Computed values

SevenNet-0 (machine-learned potential) run on monoclinic Cd3In2GeO8 in Cm, +1.5% (001) biaxial strain finished: atomic volume = 14.2 Å3/atom
PBE run on tetragonal YBaCuFeO5 in P4mm, -1% (001) biaxial strain finished: atomic volume = 13.1 Å3/atom
PBE+U run on EuSb2S4 in Pnma finished: atomic volume = 24.7 Å3/atom
LDA+U run on tetragonal ordered Ti0.5Zr0.5O2 in P-4m2 finished: atomic volume = 10.1 Å3/atom
PBE run on trigonal Mg2Hg4S5Se in P3m1 finished: atomic volume = 26.3 Å3/atom
PBEsol run on monoclinic GaAlO3 in Cm, -4.5% (001) biaxial strain finished: atomic volume = 9.4 Å3/atom
PBE run on 2H delafossite copper indium oxide, uniaxial [0001] strain of +3% finished: atomic volume = 14.6 Å3/atom [measured: unstrained CuInO2 (R-3m): volume 13.60 Å³/atom (diffraction)]
PBEsol run on L12 FePd3, +2.4% (110) biaxial strain finished: atomic volume = 14.4 Å3/atom
PBE+U run on hexagonal Eu2Os12As7 in P-6 finished: atomic volume = 16.4 Å3/atom
PBEsol run on layered lithium nickel dioxide in R-3m finished: atomic volume = 8.2 Å3/atom
r2SCAN+SOC run on monoclinic AgIn in C2/m, +3% (001) biaxial strain finished: atomic volume = 21.7 Å3/atom
PBE run on rhombohedral In3GaP2As2 in R3m finished: atomic volume = 26.5 Å3/atom
SevenNet-0 (machine-learned potential) run on MnFeNi6 in P4/mmm, at 10 GPa finished: atomic volume = 10.6 Å3/atom
PBEsol run on Na9Ga4 in Cmcm, -1.5% biaxial strain in the (001) plane finished: atomic volume = 25.1 Å3/atom
PBE run on tetragonal BaCoSnTe4 in I-4 finished: atomic volume = 36.1 Å3/atom
CHGNet 0.3.0 (machine-learned potential) run on hexagonal K5AuAs2 in P63/mmc finished: atomic volume = 35.2 Å3/atom [measured: volume 34.15 Å³/atom (diffraction)]
PBE run on wurtzite boron nitride finished: atomic volume = 6.0 Å3/atom [measured: BN (F-43m): volume 5.91 Å³/atom (diffraction)]
PBE run on tetragonal Tm5NiBi9 in P4/n finished: atomic volume = 28.7 Å3/atom
MACE-MPA-0 (machine-learned potential) run on trigonal lanthanum lutetium oxide in P3m1, +0.75% (0001) biaxial strain finished: atomic volume = 14.8 Å3/atom
PBE run on orthorhombic HfZr2Ni3 in Amm2, uniaxial [100] strain of +3.6% finished: atomic volume = 16.7 Å3/atom
rev-vdW-DF2 run on trigonal PbSi5C5Sn in P3m1, under 1 GPa pressure finished: atomic volume = 13.5 Å3/atom
PBE run on hexagonal AuTlO2 in P63/mmc finished: atomic volume = 17.1 Å3/atom
r2SCAN run on rock-salt hafnium(III) nitride in Fm-3m, under 5 GPa pressure finished: atomic volume = 11.3 Å3/atom [measured: HfN (Fm-3m) at ambient pressure: volume 11.53 Å³/atom (diffraction)]
TPSS run on CeZr in R-3m finished: atomic volume = 24.8 Å3/atom
MACE-MPA-0 (machine-learned potential) run on tetragonal BaNi2PAs in P4mm finished: atomic volume = 19.3 Å3/atom
PBE run on tetragonal RuCuAl4 in P4/nmm, -1% (001) biaxial strain finished: atomic volume = 16.4 Å3/atom
PBEsol run on orthorhombic lead zirconate titanate 50/50 in Amm2 finished: atomic volume = 13.5 Å3/atom
PBEsol run on LuScTa2O8 in P2 finished: atomic volume = 11.9 Å3/atom
PBE+D3(BJ) run on δ-AuSn in P63/mmc finished: atomic volume = 22.9 Å3/atom [measured: volume 22.35 Å³/atom (diffraction)]
AM05 run on cubic carbon in Fd-3m finished: atomic volume = 5.6 Å3/atom [measured: volume 5.67 Å³/atom (293 K, diffraction)]
LDA run on BiCuSeO in P4/nmm, at 8 GPa finished: atomic volume = 15.5 Å3/atom
PBEsol run on monoclinic magnesium metaniobate in P21/c finished: atomic volume = 11.3 Å3/atom [measured: MgNb2O6 (Pbcn): volume 11.31 Å³/atom (diffraction)]